Simulation summary

We ran GGA-PBE on the (11-20) C1 Ga2 O1 surface [P3m1] (5.0 Å thick) (remark: doubtful) and found that its density of states within about 0.2 eV of the Fermi level is 0.171 states/eV per atom.

When ordered Sn0.5Ge0.5Sb2Te4 [P2/m] is calculated with LDA (remark: doubtful: the gap is so narrow that the bands may be crossed or inverted), the calculated band gap is 0.1 eV.

When the (001) Au2 Pd1 surface [I4/mmm] (5.9 Å thick) is calculated with LDA (remark: doubtful), the density of states within about 0.2 eV of the Fermi level is 0.431 states/eV per atom.

When a scandium atom occupying a tin lattice site in Hf1 O8 Si2 Sn1 [I-4m2] (on 1 of 4 sublattice sites) is calculated with GGA-PBE, the lattice constant a is 6.616 Å, the lattice constant c is 6.046 Å, the mean distance from the doped site to its 8 nearest neighbours is 2.238 Å and the change in volume per atom is 0.259 %.

When an ultrathin sheet of ordered Mg0.5Cd0.5I2 is calculated with revTPSS, the ionization potential is 6.5 eV.

We ran rVV10 on an ultrathin sheet of boron nitride (BN) [P-6m2] (3L) and found that its calculated smallest direct gap is 4.540 eV. In experiments on BN (hexagonal (h-BN), P63/mmc), the smallest direct gap is 6.45 eV (film, doped, 300 K, photocurrent excitation spectroscopy).

We ran GGA-PBE on the (010) N3 Ti2 Zr1 surface [Immm] (8.7 Å thick) and found that its density of states within about 0.2 eV of the Fermi level is 0.477 states/eV per atom.

We ran GGA-PBEsol on a neutral P-on-Au antisite (3-fold site) in Au2PbP2 [Cmcm] (30-atom cell) and found that its density of states within about 0.4 eV of the Fermi level is 0.316 states/eV per atom.

We ran GGA-PBEsol on neutral lithium in an interstitial position in H6 La1 O6 Y1 [P-6] (28-atom host supercell) and found that its net spin moment of the cell is 1 μB and its largest spin moment on one atom is 0.027 μB.

When N4 Si2 Sn1 [Pm] is calculated with r²SCAN, the mean electron mass is 0.40 electron masses.

We ran PET-MAD-S 1.6 (machine-learned potential) on C1 Ge1 Sn2 [P3m1] and found that its energy of formation is 0.6 eV per atom.

We ran revPBE+D3(BJ) on the neutral phosphorus vacancy (site 3 of 3) in ordered InP0.6Sb0.4 [Cm] (30-atom cell, chemical potentials of the pure elements) (remark: doubtful: it includes the strain energy of another functional's geometry) and found that its defect formation energy is 2.4 eV.

We ran PW91 on a neutral C vacancy (next to 1 Si) in SnCSi [P3m1] (24-atom cell, from the pure elements) (remark: doubtful: it includes the strain energy of another functional's geometry) and found that its defect formation energy is 0.4 eV.

When the (11-20) surface of lithium gallium sulfide (LiGaS2) [P3m1] (3.8 Å thick) is calculated with PBE0@PBE, the ionization potential is 7.7 eV.

When Ca3PbI8 [P-3m1] is calculated with PBEsol+D3(BJ), the energy of formation is -2.0 eV per atom.

We ran LDA on a bromine atom occupying a tellurium lattice site (next to 6 Bi) in a sheet of Bi2 Ge1 Te4 (6.25% Br-doped, at an in-plane biaxial strain of +3%) (remark: doubtful: the moment doesn't fit the electron count, so bands are partly filled on this k-mesh) and found that its net spin moment of the cell is 0.554 μB and its largest spin moment on one atom is 0.060 μB.

We ran r²SCAN+D3(BJ) on In3GaSe4 [Pm] (remark: doubtful: it includes the strain energy of another functional's geometry) and found that its energy of formation is -0.7 eV per atom.

When a neutral tantalum antisite on the titanium site in Si4 Ta1 Ti1 [Amm2] (30-atom cell, chemical potentials of the pure elements) is calculated with r²SCAN+D3(BJ) (remark: doubtful: it includes the strain energy of another functional's geometry), the defect formation energy is 1.0 eV.

We ran r²SCAN+D3(BJ) on a sheet of rhombohedral Bi2Se3 [R-3m] (2 layers) and found that its cleavage energy is 0.3 J/m².

We ran GGA-PBE on the neutral oxygen vacancy (site 3 of 3) in aluminium oxide (Al2O3) [R3m] (Al-rich environment, 35 atoms per supercell) (remark: doubtful: it includes the strain energy of another functional's geometry) and found that its defect formation energy is 1.8 eV.

When neutral hydrogen in an interstitial position in 1T-hafnium disulphide [P-3m1] (S-rich environment, 27 atoms per supercell) is calculated with PBE+D3(BJ), the defect formation energy is 0.8 eV.

When the (11-20) As1 Br1 Na1 Y1 surface [R3m] (8.2 Å thick) is calculated with HSE06@PBE, the electron affinity is 2.3 eV.

We ran GGA-PBEsol on corundum vanadium trioxide and found that its density of states within about 0.4 eV of the Fermi level is 0.510 states/eV per atom, its spin polarisation near the Fermi level is 23.62 % and its largest spin moment on one atom is 0.803 μB. As measured, it has an ordered moment of 1.2 μB (for V).

When the (100) ordered Hf0.5Ti0.5Si surface [Pmn2_1] (7.4 Å thick) is calculated with SevenNet-l3i5 (machine-learned potential), the surface energy is 1.9 J/m².

We ran PET-OMAD-S (machine-learned potential) on C1 N1 Ti2 [Cmmm] and found that its volume is 10 Å³ per atom.

We ran GLLB-SC on zinc-blende gallium(III) nitride and found that its calculated band gap is 3.0 eV. In experiments on it, the band gap is 3.3 eV (zincblende, 0 K).

When Ge2 Pt3 Si1 Ti3 [P3m1] is calculated with PET-OMat-S (machine-learned potential), the energy of formation is -0.9 eV per atom.

We ran GGA-PBEsol on a neutral Sc-on-Al antisite in Sc3AlN4 [C2/m] (32-atom cell) and found that its mean outward shift of the defect site's first shell of neighbours is 0.062 Å and its largest shift of a host atom is 0.075 Å.

When ordered In0.5Ga0.5P0.25Sb0.75 [Cm] is calculated with GGA-PBEsol, the volume is 29 Å³ per atom.

When PbMgO2 [P4/nmm] is calculated with PBE+D3, the energy of formation is -1.7 eV per atom.

When zinc-blende cadmium(II) telluride [F-43m] is calculated with LDA, the bulk modulus is 46 GPa. Experiment gives it a bulk modulus of 42 GPa (cubic ZnS type, mean cation polyhedral modulus, equals crystal's by symmetry).

When the neutral hydrogen vacancy in Fe1 H6 Sr2 [Fm-3m] (36-atom cell, chemical potentials of the pure elements) is calculated with r²SCAN+rVV10 (remark: doubtful: it includes the strain energy of another functional's geometry), the defect formation energy is 1.6 eV.